First-principles data

Compound & Space group & Case & Functional & Remark & Result & lab value \\
\hline
monoclinic ordered Mg0.375Cd0.5Hg0.125Se & Pm & (010) biaxial strain, ε = -1% & LDA & - & unit-cell parameter a 7.212 Å; cell parameter along the b axis 4.279 Å; lattice parameter c 13.60 Å; density 5.360 g/cc; average nearest-neighbor distance 2.557 Å; shortest Se–neighbor distance in the first coordination shell 2.534 Å & - \\
SnSiO4 & Imm2 & - & PBE & doubtful & harmonic average of the effective mass of holes over crystal directions 2.732 m0 & - \\
trigonal C1 Si3 & P3m1 & - & GFN1-xTB (tight binding) & - & lowest optical phonon frequency at Γ (imaginary shown as negative) 126.7 cm⁻¹ & - \\
cubic SnN (tin nitride) & Fm-3m & - & PBE & - & compression modulus 125 GPa & - \\
brannerite-type ZnV2O6 & C2/m & -3.6% uniaxial strain along [010], other dimensions held & LDA & doubtful & electron effective mass 1.86 m0 & - \\
orthorhombic tin monosulfide & Pnma & - & vdW-DF-cx & - & cell volume per atom 24 A^3/atom & volume 24.31 Å³/atom (diffraction) \\
rhombohedral ordered Ba0.5Sr0.5TiO3 & R3m & (0001) biaxial strain, ε = -3% & PBE & - & cell volume per atom 12 A^3/atom & - \\
orthorhombic Fe1 Ge1 Si1 & Cmmm & (001) biaxial strain, ε = -1% & PBEsol & - & total magnetic moment per atom 0.3 μB per atom & - \\
rhombohedral Bi2 Ge1 Se1 Te3 & R3m & - & r2SCAN & doubtful: it includes the strain energy of another functional's geometry & formation enthalpy -0.2 eV/atom & - \\
Fe2Co3Pt3 & Pmmm & - & EAM (force field) & - & cell volume per atom 12 A^3/atom & - \\
Sn4Ge3Si5 & Cm & at 8 GPa & r2SCAN & doubtful: the k-points may have missed a band edge, or a crossing of bands & calculated band gap 0.2 eV & - \\
hexagonal Ag1 Al2 Sb1 Sn2 & P-6m2 & - & PBE & doubtful: the k-mesh, or the interpolation on it, may be too coarse & electronic density of states near the Fermi level (within about 0.2 eV) 0.386 states/eV per atom & - \\
monoclinic ZrTi6N7 (zirconium titanium nitride) & C2/m & - & GFN1-xTB (tight binding) & without LO-TO splitting & ω_max(Γ) 477 cm⁻¹ & - \\
cubic cesium tin bromide & Pm-3m & (001) biaxial strain, ε = +2.4% & PBEsol & - & harmonic average of the effective mass of holes over crystal directions 0.049 m0; average in-plane stress (tensile positive) 1.195 GPa & - \\
monoclinic Hf1 O7 Sc2 Si1 & Cm & - & PBEsol & - & harmonic average of the effective mass of holes over crystal directions 2.961 m0 & - \\
trigonal YAl2Ge2 (yttrium aluminum germanide) & P-3m1 & - & PBEsol & - & density 4.686 g/cc; average nearest-neighbor distance 2.621 Å; unit-cell parameter a 4.247 Å; lattice parameter c 6.536 Å; mean distance between the yttrium site and the 6 closest atoms 2.966 Å & a = 4.205, c = 6.699 Å (diffraction) \\
trigonal ordered In0.5Ga0.5N & P3m1 & - & PBE & doubtful: the gap is so narrow that the bands may be inverted & harmonic average of the effective mass of holes over crystal directions 0.161 m0 & - \\
monoclinic ordered Hf0.25Zr0.5Ti0.25O2 & Pm & - & PBEsol & - & cell volume per atom 20 A^3/atom & - \\
hexagonal InVC2 (indium vanadium carbide) & P6_3mc & - & PBE & - & electron effective mass 0.91 m0 & - \\
orthorhombic Fe-Ni compound Fe4Ni & Fmmm & (001) biaxial strain, ε = -1% & MACE-MPA-0 (machine-learned potential) & - & energy relative to the unstrained structure 2.525 meV atom⁻¹; average in-plane stress (tensile positive) -3.480 GPa & - \\
orthorhombic Mn-Fe-Pt-Ni compound MnFe2Pt4Ni5 & Pmm2 & - & PET-OMat-S (machine-learned potential) & - & cell volume per atom 13 A^3/atom & - \\
monoclinic Co2Pt5IrSi8 (cobalt platinum iridium silicide) & Cm & - & MACE-MPA-0 (machine-learned potential) & - & formation enthalpy -0.7 eV/atom & - \\
monoclinic Ba4 Nb1 S8 Sb1 & C2/m & - & PET-OMat-S (machine-learned potential) & - & formation enthalpy -1.4 eV/atom & - \\
hexagonal NbWS4 (niobium tungsten sulfide) & P-6m2 & - & PBE+D3(BJ) & without LO-TO splitting & ω_max(Γ) 420 cm⁻¹ & - \\
InGaPBi & Pmm2 & - & PET-OMat-S (machine-learned potential) & - & lowest optical phonon frequency at Γ (imaginary shown as negative) 44.98 cm⁻¹ & - \\
tetragonal Al1 B1 N2 & P-4m2 & under +2.4% shear between [100] and [001] & HSE06 & - & calculated band gap 4.4 eV & - \\
CsCl-type MgPd & - & +1% [001] uniaxial strain & LAK & - & electronic density of states near the Fermi level (within about 0.2 eV) 0.422 states/eV per atom; energy relative to the unstrained structure -0.133 meV atom⁻¹; uniaxial stress (tension positive) -0.620 GPa & - \\
rhombohedral ordered CdS0.2Te0.8 & R3m & - & PBEsol & - & unit-cell parameter a 4.499 Å; lattice parameter c 55.13 Å; density 5.693 g/cc; average nearest-neighbor distance 2.723 Å; shortest Te–neighbor distance in the first coordination shell 2.785 Å; maximum distance from Te to its first-shell neighbors 2.814 Å & - \\
monoclinic ZrPtSe4 (zirconium platinum selenide) & P2/m & P = 2 GPa & LDA & - & electronic density of states near the Fermi level (within about 0.2 eV) 0.107 states/eV per atom & - \\
tetragonal CaMnF4 (calcium manganese fluoride) & I4/mcm & (001) biaxial strain, ε = +1.2% & SevenNet-l3i5 (machine-learned potential) & without LO-TO splitting & ω_max(Γ) 411 cm⁻¹ & - \\
PdBi & Fm-3m & - & PBEsol & - & calculated band gap 0.0 eV & PdBi (orthorhombic, Cmc21): band gap 0 eV (a metal, no gap) \\
orthorhombic Ta2NbSi6 (tantalum niobium silicide) & C222 & under biaxial strain of +3% in the (001) plane, other dimensions fixed & r2SCAN & - & electronic density of states near the Fermi level (within about 0.2 eV) 0.327 states/eV per atom; energy relative to the unstrained structure 33.73 meV atom⁻¹; average in-plane stress (tensile positive) 11.62 GPa & - \\